DFT results

rock-salt calcium selenide (space group Fm-3m, No. 225), (001) plane strained biaxially by +2.4%, remaining dimensions unchanged / HSE06 / computed band-gap energy 3.12 eV; vs measured: unstrained CaSe (NaCl type, Fm-3m): band gap = 3.85 eV (single crystal, 2 K, indirect, X conduction band to Gamma valence band)
TiSiC2 (space group P3m1), -2% uniaxial strain along [0001] / PET-OMAD-S (machine-learned potential) / V/N 11.5 Å³/atom
NaLi2P (space group Fm-3m) / PBEsol / B_0 41 GPa
MgGeN2 (space group R-3m), +0.8% uniaxial strain along [0001] / PBE / V/N 9.8 Å³/atom
MgCdZnS3 (space group P3m1, No. 156) / PBEsol / computed minimum direct band gap 1.690 eV
niningerite (magnesium sulphide) / vdW-DF-cx / V/N 18.0 Å³/atom; vs measured: volume = 17.61 Å³/atom (diffraction)
ordered Hf0.5Ti0.5Si (space group P4/mmm, No. 123) / PBEsol / crystallographic density D_x 6.741 g/cm^3 / mean NN distance 2.590 Å / unit-cell parameter a 3.665 Å / c lattice constant 5.180 Å / avg. NN distance at the Si site (6 neighbors) 2.591 Å
Pb2CdTe3 (space group P-3m1, No. 164) / PET-OMAD-S (machine-learned potential) / C44 24.33 GPa / Voigt-Reuss-Hill Poisson ratio ν_VRH 0.327 / longitudinal sound velocity v_l (polycrystalline) 2.854 km s⁻¹ / transverse elastic wave velocity in the polycrystal 1.449 km s⁻¹ / Debye temperature derived from elastic moduli 153.7 K
chalcopyrite AGSe / GLLB-SC / hole effective mass m_h* harmonically averaged over directions 0.213 m_0
RhNiAl2 (space group P4/mmm) / LDA / formation energy per atom -0.89 eV/atom
rock-salt HfC (space group Fm-3m) / PBEsol / V/N 12.2 Å³/atom
β-cristobalite silicon dioxide (space group I-42d, No. 122), ε_biax = -1% in the (001) plane / rSCAN / m_e* 0.54 m_0; vs measured: SiO2 (amorphous): electron mass = 0.5 m_e (film, tunnelling effective mass, thermally grown thin oxide, Fowler-Nordheim tunnelling)
vacancy-ordered double perovskite Rb2TeBr6 (space group Fm-3m) / r²SCAN+rVV10 / V/N 34.1 Å³/atom
strontium selenide (space group Fm-3m, No. 225), using the BaSe cell parameters / GW (G0W0 from PBE) / computed minimum direct band gap 3.662 eV; vs measured: unstrained SrSe (NaCl structure, Fm-3m): smallest direct gap = 4.47 eV (2 K, at X)
ScInSi2O7 (space group C2, No. 5) / PET-OMAD-S (machine-learned potential) / B_0 160 GPa
TiMo2Pt (space group P42/mmc, No. 131) / PBEsol / V/N 15.3 Å³/atom
AlB2-type magnesium diboride (space group P6/mmm, No. 191), uniaxial strain ε = -1.5% along [11-20] / PBEsol / electronic density of states near the Fermi level (within about 0.2 eV) 0.229 states/eV per atom / avg. Fermi velocity v_F 8.564 10⁵ m/s / direction-averaged ω_p 7.156 eV / direction-averaged ρλ 8.862 10⁻¹⁶ Ω m² / ΔE vs. the undeformed cell 2.698 meV/atom / σ_uniaxial (tensile > 0) -6.296 GPa; vs measured: unstrained MgB2 (P6/mmm): plasma energy = 6.3 eV (in the basal plane, 295 K, ellipsometry and reflectivity)
CuNiAl3 (space group P3m1, No. 156) / PET-OMat-S (machine-learned potential) / C44 72.93 GPa / Voigt-Reuss-Hill Poisson ratio ν_VRH 0.231 / longitudinal sound velocity v_l (polycrystalline) 6.883 km s⁻¹ / transverse elastic wave velocity in the polycrystal 4.071 km s⁻¹ / Debye temperature derived from elastic moduli 553.8 K
ordered Na0.75Li0.25Cl (space group Pm-3m, No. 221) / PET-OMAD-S (machine-learned potential) / V/N 20.8 Å³/atom
rock-salt scandium phosphide / CHGNet 0.3.0 (machine-learned potential) / V/N 19.0 Å³/atom; vs measured: volume = 18.74 Å³/atom (diffraction)
rock-salt lanthanum phosphide (space group Fm-3m, No. 225), external pressure of 2 GPa / PBE+rVV10L / V/N 26.7 Å³/atom; vs measured: LaP (Fm-3m) at ambient pressure: volume = 27.18 Å³/atom (diffraction)
beta-Sn (space group I41/amd), +1.6% biaxial strain in the (001) plane / PET-OMAD-S (machine-learned potential) (remark: without LO-TO splitting) / highest-frequency Γ mode without LO–TO splitting 118 cm^-1; vs measured: Sn (β-Sn, I41/amd): highest zone-centre phonon = 126.6 cm⁻¹ (Γ5 mode, zero-pressure value of fit to pressure data, Raman spectroscopy)
YRh3C (space group Pm-3m, No. 221) / PBEsol / B_0 222 GPa
NiAs-type ScTe (space group P63/mmc), -2.4% uniaxial strain along [0001] / r2SCAN / (ρλ)_ab 29.84 10⁻¹⁶ Ω m² / ρ_0 × λ (∥ c) 12.10 10⁻¹⁶ Ω m² / ΔE vs. the undeformed cell 2.368 meV/atom / σ_uniaxial (tensile > 0) -1.371 GPa